Simulation summary

At the HISS level, MnCo2B4 in #71 (spins parallel) shows a calculated E_gap of 0.00 eV.
According to HSE06 hybrid DFT, MnPtZn2 in #139 (at 3 GPa) has a calculated E_gap of 0.00 eV.
At the HSE06 hybrid DFT level, Ni2AgPb in #225 shows a calculated E_gap of 0.00 eV.
At the GW (G0W0@r²SCAN) level, RbAgF6 in #148 shows a calculated E_gap of 5.41 eV.
According to DFT-LDA, Sc2TlInSe4 in P2/m has a calculated E_gap of 0.00 eV.
At the DFT-LDA level, Y2IrPd3 in #166 (at 4 GPa) shows a calculated E_gap of 0.00 eV.
At the DFT (PBEsol) level, Ba3In2As2P2 in #8 (+0.75% biaxial strain in the (001) plane) shows a calculated E_gap of 0.00 eV.
At the HSE06 hybrid DFT level, ordered Sn0.2Ge0.8Se in #71 (-2% uniaxial strain along [001]) shows a calculated E_gap of 0.00 eV.
At the DFT (PBEsol) level, Al3Se3S in #166 shows a calculated E_gap of 0.00 eV.
According to GW (G0W0@r²SCAN), monoclinic ZrO2 in P21/c has a calculated E_gap of 5.31 eV. Measurements on it find a band gap of 5.5 eV.
According to HSE06 hybrid DFT, Nb2VW3 in #123 has a calculated E_gap of 0.00 eV.
At the GW (G0W0@PBE) level, wurtzite lithium bromide in #186 shows a calculated E_gap of 7.40 eV. As measured, LiBr (NaCl structure, Fm-3m) has a band gap of 7.6 eV.
According to HSE06 hybrid DFT, L12 Ni3Sn (+2.4% uniaxial strain along [001], other dimensions held) has a calculated E_gap of 0.00 eV. In the lab, unstrained Ni3Sn (P63/mmc) shows a band gap of 0 eV (a metal, no gap).
At the HSEsol level, UAg2Si2 in #139 shows a calculated E_gap of 0.00 eV.
According to BEEF-vdW, Ni4Al5 in #2 has a calculated E_gap of 0.00 eV.
According to HSE06 hybrid DFT, CsHS in P21/m (on the lattice of CsHSe) has a calculated E_gap of 3.99 eV.
According to DFT-LDA, Mg2AsP7 in P1 has a calculated E_gap of 0.33 eV.
At the HSE06 hybrid DFT level, lanthanum scandate in #74 (on the lattice of LaYO3) shows a calculated E_gap of 5.18 eV. In experiments on unstrained LaScO3 (Pnma), the band gap is 6.0 eV (onset of optical conductivity).
According to HSE06 hybrid DFT, Sr4Al6O12Te in #217 has a calculated E_gap of 3.85 eV.
According to DFT-LDA, A15 Ta3Au in #223 (+2.4% uniaxial strain along [110]) has a calculated E_gap of 0.00 eV. Experimentally, unstrained Ta3Au (A15, Pm-3n) has a band gap of 0 eV (a metal, no gap).
At the r2SCAN meta-GGA level, Ti2Ir7 in #69 shows a calculated E_gap of 0.00 eV.
At the SCAN0 level, BaSrLuFeO6 in F-43m shows a calculated E_gap of 2.53 eV.
At the HSE06 hybrid DFT level, Be3ZnTe3S in #160 shows a calculated E_gap of 2.58 eV.
At the rVV10 level, C2N2S4 in #14 shows a calculated E_gap of 2.66 eV.
At the rev-vdW-DF2 level, Ag2Se3 in Immm shows a calculated E_gap of 0.00 eV.
At the r2SCAN meta-GGA level, ordered CdSe0.5Te0.5 in #59 shows a calculated E_gap of 0.00 eV.
At the HSEsol level, Cr3Co in Pm-3n (+1.6% uniaxial strain along [001]) shows a calculated E_gap of 0.00 eV.
According to r²SCAN+D4, lanthanum copper oxytelluride in #129 has a calculated E_gap of 1.47 eV. In experiments on LaCuOTe (P4/nmm), the band gap is 2.3 eV (ZrCuSiAs type, direct).
At the r2SCAN meta-GGA level, TiCo2Sn in #123 (-1% biaxial strain in the (001) plane) shows a calculated E_gap of 0.00 eV.
At the r2SCAN meta-GGA level, Zr2PdSi2 in #71 (+1% uniaxial strain along [010]) shows a calculated E_gap of 0.00 eV.
According to PBEsol+D3(BJ), Cs4ZnCdSb2H2 in Pm (-1% uniaxial strain along [001]) has a calculated E_gap of 1.36 eV.
According to DFT (PBEsol), RuCu3Ti5 in #119 has a calculated E_gap of 0.00 eV.